compound; symmetry; theory; remark; result; experiment
Ca4RuO6; R-3c, no. 167; r2SCAN meta-GGA; -; "highest magnetic moment on any atom 1.14 μB; μ_0M_s 0.00 T; energy of the lowest non-ferromagnetic order relative to the ferromagnetic state -13 meV per magnetic atom"; -
MnAu3Pb2Sn2; P-3m1, no. 164; r2SCAN meta-GGA; -; "highest magnetic moment on any atom 4.06 μB; μ_0M_s 0.25 T; unsigned degree of spin polarisation at EF 3 %; energy of the lowest non-ferromagnetic order relative to the ferromagnetic state 40 meV per magnetic atom"; -
Ba11BiCu6W6O36; P1, no. 1; r²SCAN+U; the magnetic order is undecided; "highest magnetic moment on any atom 0.64 μB; μ_0M_s 0.07 T; unsigned degree of spin polarisation at EF 100 %; energy of the lowest non-ferromagnetic order relative to the ferromagnetic state 2 meV per magnetic atom"; -
CoPt; P63/mmc, no. 194; r2SCAN meta-GGA; -; "highest magnetic moment on any atom 2.23 μB; μ_0M_s 1.08 T; unsigned degree of spin polarisation at EF 53 %; energy of the lowest non-ferromagnetic order relative to the ferromagnetic state 25 meV per magnetic atom"; "CoPt (L1_0, P4/mmm): saturation magnetisation = 1.01 T; CoPt (P4/mmm): ordered moment = 1.7 μB (powder, for Co, neutron diffraction)"
Ba7GdAlZrTi6O24; R3m, no. 160; r2SCAN meta-GGA; the magnetic order is undecided; "highest magnetic moment on any atom 6.88 μB; μ_0M_s 0.16 T; energy of the lowest non-ferromagnetic order relative to the ferromagnetic state 0.0 meV per magnetic atom"; -
GdSnI8O23Cl; P1, no. 1; r²SCAN+rVV10; the magnetic order is undecided; highest magnetic moment on any atom 6.82 μB; -
Fe4Co3Ru; R-3m; r2SCAN meta-GGA; -; "highest magnetic moment on any atom 3.14 μB; μ_0M_s 2.27 T; unsigned degree of spin polarisation at EF 22 %; energy of the lowest non-ferromagnetic order relative to the ferromagnetic state 85.5 meV per magnetic atom"; -
ScV2O4; I41/amd, no. 141; r2SCAN meta-GGA; -; "highest magnetic moment on any atom 1.80 μB; μ_0M_s 0.00 T; unsigned degree of spin polarisation at EF 0.00 %; energy of the lowest non-ferromagnetic order relative to the ferromagnetic state -115 meV per magnetic atom"; -
Ce2Gd4NiO12; P-1, no. 2; r2SCAN meta-GGA; -; "highest magnetic moment on any atom 6.83 μB; μ_0M_s 0.00 T; energy of the lowest non-ferromagnetic order relative to the ferromagnetic state -2 meV per magnetic atom"; -
La3IrO7; Cmcm, no. 63; r2SCAN meta-GGA; -; "highest magnetic moment on any atom 0.82 μB; μ_0M_s 0.00 T; energy of the lowest non-ferromagnetic order relative to the ferromagnetic state -20 meV per magnetic atom"; -
Sc6Ti21C26; Fm-3m, no. 225; DFT (PBEsol); the magnetic order is undecided; "highest magnetic moment on any atom 0.03 μB; μ_0M_s 0.02 T; unsigned degree of spin polarisation at EF 8 %"; -
Co10As3; P63/mmc, no. 194; r2SCAN meta-GGA; -; "highest magnetic moment on any atom 1.89 μB; μ_0M_s 1.15 T; unsigned degree of spin polarisation at EF 63 %; energy of the lowest non-ferromagnetic order relative to the ferromagnetic state 85 meV per magnetic atom"; -